[PBEsol] Ni in Fm-3m, (311) surface, 9.4 Å film: surface energy = 2.74 J/m² [observed: Ni (Fm-3m): mean surface energy = 2.28 J/m² (crystal-vapor)]
[rSCAN] Ga3NAs2 in #156, selenium-for-arsenic substitution (site 2 of 2), site fraction 1/8: density of states within about 0.4 eV of the Fermi level = 0.075 states/eV per atom
[PET-OMat-S (machine-learned potential)] GaAlAs2 in Pmn21, Sn substituting for Al, 1 in 8: substitution energy = 1.19 eV
[PBE] SnSi6C7 in #160, nitrogen-for-carbon substitution (site 2 of 7), x_N = 4.76%: calculated widest gap near the Fermi level = 0.323 eV, calculated gap between filled and empty levels = 0.000 eV
[PBE] HfSiO4 in #119, (100) surface, 5.6-Å-thick slab: calculated band gap = 3.26 eV [observed: bulk HfSiO4 (amorphous): band gap = 6.0 eV]
[HSE06@PBE] AlYO3 in #156, (11-20) surface, 6.6-Å-thick slab: electron affinity = 1.30 eV
[r2SCAN] HgZnSeTe in #156, neutral missing selenium atom, 36 atoms per supercell: calculated widest gap near the Fermi level = 0.565 eV, calculated gap between filled and empty levels = 0.565 eV
[PBE] WMoSi4 in C2/m, (100) surface, 11.8 Å film: surface energy = 2.40 J/m²
[PBEsol] Si3GeSn2 in #156, neutral tin on the germanium site, 24 atoms per supercell: mean outward shift of the defect site's first shell of neighbours = 0.117 Å, largest shift of a host atom = 0.154 Å
[MACE-MPA-0 (machine-learned potential)] GeTiO3 in #148, atomically thin sheet, 1 monolayer (remark: doubtful: it includes the strain energy of another functional's geometry): formation energy = -2.41 eV per atom
[PBE] KNa4Ba in P-6m2, Hf substituting for Na (site 1 of 3), 12.5% Hf: density of states within about 0.4 eV of the Fermi level = 0.968 states/eV per atom
[PBE] Mg3Pt2Al in #227: density of states within about 0.4 eV of the Fermi level = 0.369 states/eV per atom
[PBEsol] Li2O in Fm-3m, (111) surface, 15.9 Å film: ionization potential = 3.97 eV
[SevenNet-l3i5+D3(BJ) (machine-learned potential)] HfZrCl8 in P2: formation energy = -1.93 eV per atom
[PBEsol+U+D3] AgCu3O2 in R-3m: elastic constant C13 = 112.0 GPa, elastic constant C33 = 171.4 GPa, elastic constant C44 = 3.16 GPa, Poisson's ratio (Hill average) = 0.467, longitudinal speed of sound in a polycrystal = 4.020 km/s, transverse speed of sound in a polycrystal = 1.001 km/s
[SevenNet-0 (machine-learned potential)] BaCr2As2 in #139, manganese-for-chromium substitution, site fraction 1/10 (remark: not the ground state): substitution energy = -0.23 eV
[r2SCAN] anatase-type SnO2 in #141, (100) surface, 4.0-Å-thick slab (remark: doubtful: it includes the strain energy of another functional's geometry): surface energy = 1.10 J/m²
[PBE+D3] zinc-blende GaP, neutral hydrogen interstitial, 32 atoms per supercell: net spin moment of the cell = 0.909 μB, largest spin moment on one atom = 0.107 μB
[LDA] α-TiCl3, atomically thin sheet, number of layers: 2: work function = 5.32 eV
[PBEsol] NaCd in #59, (010) surface, 5.2-Å-thick slab: work function = 3.08 eV
[HSE06] MgI2, chlorine-for-iodine substitution in a sheet, site fraction 1/24: electron affinity = 2.55 eV
[PET-MAD-S 1.6 (machine-learned potential)] Mo4TeSeS6, atomically thin sheet: energy of mixing from Mo2SeS3 and Mo2TeS3 as such sheets = 2.190 meV/atom
[PBEsol] Ca4PSbO in #107, (100) surface, 4.5-Å-thick slab: mean distance to the nearest neighbour = 2.500 Å, distance between the film's outermost nuclei = 4.211 Å, shortest distance between two atoms = 2.211 Å
[revPBE] Ge5Si in #119, boron-for-silicon substitution, site fraction 1/5 (remark: doubtful: it includes the strain energy of another functional's geometry): substitution energy = 1.02 eV
[r2SCAN] ordered Hf0.5Ti0.5O2 in #12, (100) surface, 12.1-Å-thick slab: electron affinity = 3.60 eV
[LDA] GeBiSbTe4 in #160, atomically thin sheet, number of layers: 2: cleavage energy = 0.28 J/m²
[EAM (force field)] TiMo2WFe8 in #156: bulk modulus = 211 GPa
[PBEsol] WMoTeSe3, atomically thin sheet (remark: doubtful): electron affinity = 3.56 eV
[r²SCAN+SOC] GaAlO3 in #155, fluorine-for-oxygen substitution (site 1 of 2), x_F = 4.17%: calculated widest gap near the Fermi level = 4.381 eV, calculated gap between filled and empty levels = 0.000 eV [observed: GaAlO3 (alloy, R-3c): band gap = 6.45 eV (film, XPS energy-loss onset)]
[EAM (force field)] FeCo4 in #139: lowest optical phonon at the zone centre (negative if imaginary) = 120.1 cm⁻¹
[optB88-vdW] BaPd2As2 in #10, neutral missing barium atom, 30-atom host supercell, chemical potentials taken from the elemental phases (remark: doubtful: it includes the strain energy of another functional's geometry): formation energy = 3.90 eV
[PBE] ZrNbZn2 in #38, (010) surface, 9.5-Å-thick slab: surface energy = 1.53 J/m²